{"formula": "Ga3PAs2", "sg": "Imm2", "xc": "GGA-PBEsol", "lattice constant a [Å]": 3.948, "lattice constant b [Å]": 11.84, "lattice constant c [Å]": 5.584, "density [g/cm³]": 4.961, "mean distance to the nearest neighbour [Å]": 2.387, "mean distance from Ga to its 4 nearest neighbours [Å]": 2.418}
{"formula": "trigonal Ga4 S1 Se2 Te1", "sg": "P3m1, no. 156", "case": "bromine replacing sulfur (Br_S), substitution level 1/4", "xc": "PBEsol+D3(BJ)", "remark": "doubtful", "net spin moment of the cell [μB]": 0.445, "largest spin moment on one atom [μB]": 0.023}
{"formula": "tetragonal Ba1 S1 Te2", "sg": "P-42_1m, no. 113", "xc": "GGA-PBEsol", "elastic constant C44 [GPa]": 20.39, "highest zone-centre vibration of the computed cell [cm⁻¹]": 290.2, "Poisson's ratio (Hill average)": 0.295}
{"formula": "monoclinic ordered Cd0.5Zn0.5Cl2", "sg": "C2/m, no. 12", "xc": "MACE-MPA-0+D3(BJ) (machine-learned potential)", "volume [Å³ per atom]": 23.0}
{"formula": "monoclinic Li2CO3", "case": "(001) face, 8.7-Å-thick slab", "xc": "GGA-PBE", "ionization energy [eV]": 6.02}
{"formula": "orthorhombic Li2 Nb1 O6 Ta1", "sg": "Amm2, no. 38", "xc": "MACE-MPA-0 (machine-learned potential)", "shear modulus (Hill average) [GPa]": 16.62, "Young's modulus (Hill average) [GPa]": 45.86, "Poisson's ratio (Hill average)": 0.380, "longitudinal speed of sound in a polycrystal [km/s]": 4.445, "transverse speed of sound in a polycrystal [km/s]": 1.957, "elastic Debye temperature [K]": 268.6}
{"formula": "hexagonal Ni3 O8 Zn2", "sg": "P6_3mc, no. 186", "case": "nitrogen replacing oxygen (N_O) (next to 3 Ni), substitution level 1/16", "xc": "r²SCAN", "lattice constant a [Å]": 5.699, "lattice constant c [Å]": 9.015, "mean distance from the doped site to its 3 nearest neighbours [Å]": 1.834, "change in volume per atom [%]": 0.221}
{"formula": "monoclinic Mo1 S1 Se1", "sg": "C2/m, no. 12", "xc": "HSE06@PBE", "theoretical band gap [eV]": 1.20, "experiment": "Mo1 S1 Se1 (P3m1): band gap 1.96 eV (film, 1 layer, 13 K, scanning tunnelling spectroscopy)"}
{"formula": "rhombohedral Sb2 Te3", "sg": "R-3m, no. 166", "case": "2D slab, 3-layer", "xc": "WC", "theoretical smallest direct gap [eV]": 0.255}
{"formula": "Cs2Al2As2O7", "sg": "Imm2", "xc": "HSE06@PBE", "theoretical band gap [eV]": 4.83}
{"formula": "tetragonal Cu1 Li1 S8 Zr4", "sg": "I-4m2, no. 119", "case": "neutral sulfur vacancy defect (v_S) (next to 1 Li and 3 Zr), 28-site supercell", "xc": "r²SCAN", "remark": "doubtful: the average over energy may be far from the value at the Fermi level itself, and can even change the other way", "density of states within about 0.4 eV of the Fermi level [states/eV per atom]": 0.424}
{"formula": "BaCaZrTiO6", "sg": "F-43m", "xc": "r²SCAN", "remark": "doubtful: the cell and its end members may not have kept one structure", "energy of mixing from Ba2ZrTiO6 and Ca2ZrTiO6 in the Fm-3m structure [meV/atom]": 11.91}
{"formula": "tetragonal P2 Pd2 Sr1", "sg": "I4/mmm, no. 139", "case": "(100) face, 4.2-Å-thick slab", "xc": "r²SCAN", "work function [eV]": 3.48}
{"formula": "orthorhombic ordered InAs0.6Sb0.4", "sg": "Imm2, no. 44", "case": "(100) face, 9.0-Å-thick slab", "xc": "MACE-MPA-0 (machine-learned potential)", "surface energy [J/m²]": 0.41}
{"formula": "RuCo2NiSi8", "sg": "P4/mmm", "case": "Ga substituting for Co, 1 in 4", "xc": "revPBE", "density of states within about 0.4 eV of the Fermi level [states/eV per atom]": 0.294}
{"formula": "In2Sb2Se3Te3", "sg": "Cm", "xc": "HSE06@PBE", "theoretical band gap [eV]": 0.48}